First-principles data

Formula & Space group & Case & Method & Remark & Result & observed \\
\hline
tetragonal NaAs & P4/mmm, #123 & - & GGA-PBEsol & - & bulk modulus 46 GPa & - \\
cubic YPb₃ & Pm3̄m, #221 & - & PET-OMat-S (machine-learned potential) & - & volume 29.4 Å³ per atom & volume 27.89 Å³/atom (diffraction) \\
rhombohedral magnesium tin nitride & R3m, #160 & - & HSEsol & - & calculated band gap 0.67 eV & MgSnN2 (alloy, Fm-3m): band gap 2.3 eV \\
monoclinic InSbTe₃ & Cm, #8 & at 1 gigapascals & GGA-PBEsol & - & lattice constant a 13.30 Å; lattice constant b 4.229 Å; lattice constant c 6.451 Å; density 6.017 g/cm³; mean distance to the nearest neighbour 2.792 Å; shortest distance from In to its first shell of neighbours 2.789 Å & - \\
HfZrSn₂Se₈ & - & 2D form, +1.2% in-plane uniaxial strain perpendicular to the shortest lattice vector & GGA-PBEsol & - & work function 5.80 eV & - \\
tetragonal ordered AlP₀.₅Sb₀.₅ & P4/mmm, #123 & - & r²SCAN & - & density of states within about 0.2 eV of the Fermi level 0.443 states/eV per atom; mean Fermi velocity 6.100 10⁵ m/s & - \\
α-silicon nitride & P31c, #159 & (0001) biaxial strain, ε∥ = +3%, ε⊥ = 0 & GGA-PBEsol & - & mean distance to the nearest neighbour 1.766 Å; shortest distance from Si to its first shell of neighbours 1.759 Å; longest distance from Si to its first shell of neighbours 1.789 Å & - \\
orthorhombic RuVO₄ & Cmmm, #65 & (001) biaxial strain, ε∥ = +1%, ε⊥ = 0 & PBEsol+U & - & density of states within about 0.2 eV of the Fermi level 0.567 states/eV per atom; energy relative to the unstrained cell 3.283 meV/atom; mean in-plane stress, positive in tension 6.058 GPa & - \\
monoclinic GeCSi₂O₈ & C2, #5 & - & PBE0@PBE & - & calculated smallest direct gap 7.573 eV & - \\
CaLa2Zr & P-3m1 & - & PET-OMAD-S (machine-learned potential) & - & volume 32.1 Å³ per atom & - \\
orthorhombic AuAg₂Sn₃ & Fmm2, #42 & - & PET-OMAD-S (machine-learned potential) & - & volume 21.2 Å³ per atom & - \\
rhombohedral ordered Ga₀.₅Al₀.₅N & R3m, #160 & at 0.5 gigapascals & GGA-PBE & without LO-TO splitting & top optical phonon 694 cm⁻¹ & - \\
monoclinic ordered Ge₁.₅Si₁.₅N₄ & Pm, #6 & at 6 gigapascals & GGA-PBEsol & - & hole mass (harmonic mean over directions) 1.291 m_e & - \\
monoclinic RbKVF₆ & P2₁, #4 & - & r²SCAN & - & largest spin moment on one atom 0.960 μB & - \\
orthorhombic ordered Hf₀.₅Zr₀.₅O₂ & Pban, #50 & - & GGA-PBE & - & energy of formation -3.47 eV per atom & - \\
orthorhombic Pb₃ZrTi₂O₉ & Cmm2, #35 & - & SevenNet-0 (machine-learned potential) & without LO-TO splitting & top optical phonon 728 cm⁻¹ & - \\